Computed values

Task: estimate the PBE result for GeSi2N4 (Pm) (remark: doubtful: it includes the strain energy of another functional's geometry).
Answer: formation enthalpy -0.72 eV per atom

Q: What does PBE+D3(BJ) give for the hafnium vanadium selenide HfVSe4 (No. 12)?
A: The formation enthalpy is -0.95 eV per atom.

Task: estimate the PBEsol result for In6SbAs4P (No. 8).
Answer: formation enthalpy -0.16 eV per atom

Q: What does PET-OMat-S (machine-learned potential) give for In5GaAl2P8 (Amm2)?
A: The formation enthalpy is -0.34 eV per atom.

Task: estimate the PBE result for LuSc2N3 (Immm).
Answer: formation enthalpy -1.85 eV per atom

Q: What does PBE+D3 give for Zn2GeSiN4 (No. 7) (remark: doubtful: it includes the strain energy of another functional's geometry)?
A: The formation enthalpy is -0.52 eV per atom.

Task: estimate the revPBE result for InGaAlAsSb2 (No. 8) (remark: doubtful: it includes the strain energy of another functional's geometry).
Answer: formation enthalpy -0.21 eV per atom

Task: estimate the r2SCAN+rVV10 result for GeBiSbTe4 (No. 6) (remark: doubtful: it includes the strain energy of another functional's geometry).
Answer: formation enthalpy -0.14 eV per atom

Task: estimate the PBEsol result for the gallium aluminum oxide Ga3AlO6 (No. 8).
Answer: formation enthalpy -2.24 eV per atom

Q: What does PET-OMAD-S (machine-learned potential) give for α-CsPbI3 (Pm-3m)?
A: The formation enthalpy is -1.12 eV per atom.
When CsPbI3 (Pnma) is measured, the formation enthalpy is -538.9 kJ/mol, or -1.117 eV/atom (solution calorimetry in DMSO).

Task: estimate the PET-MAD-S 1.6 (machine-learned potential) result for PtCuAl4 (R-3m).
Answer: formation enthalpy -0.57 eV per atom

Task: estimate the r2SCAN result for an atomically thin sheet of Sc4SeTe2S3 (remark: doubtful: it includes the strain energy of another functional's geometry).
Answer: formation enthalpy -1.67 eV per atom